crystal; symmetry; case; experiment; theory; remark; theoretical band gap [eV]
β-magnesium molybdate; -; -; band gap 4.97 eV (single crystal, optical absorption edge); r²SCAN+D3; D3 may have made this false; 4.10
w-aluminum nitride; -; on the r2SCAN structure; band gap 6.2 eV (2H, direct); G0W0 from HSE06; -; 6.65
almandine (Fe3Al2Si3O12); -; -; -; AM05; -; 0.00
Rb2In2(Te4O10)(TeO3)2; #2; on the r2SCAN structure; -; LC-ωPBE; -; 9.48
InAlP2; I-42d; on the r2SCAN structure; In0.5Al0.5P (zincblende random alloy, F-43m): smallest direct gap 2.6 eV (film, low-temperature optical absorption); r²SCAN0; -; 3.17
SrSeO4; P21/c; -; -; RPBE; -; 3.65
ferberite (iron tungstate); -; on the r2SCAN+U structure; -; PBE0; -; 3.06
LiH; Fm-3m; -; -; B3LYP; -; 4.75
La4Cu6MnS10; #2; -; -; r²SCANh; -; 2.44
carobbiite (potassium fluoride); -; -; band gap 11.0 eV; optB88-vdW; -; 6.23
2H-zinc sulfide; -; on the r2SCAN structure; band gap 3.91 eV (2H, 2 K, gap at Gamma); DD-RSH-CAM with spin-orbit coupling; -; 4.12
NaIn(TeO3)2; #61; on the r2SCAN structure; -; mTASK; -; 4.55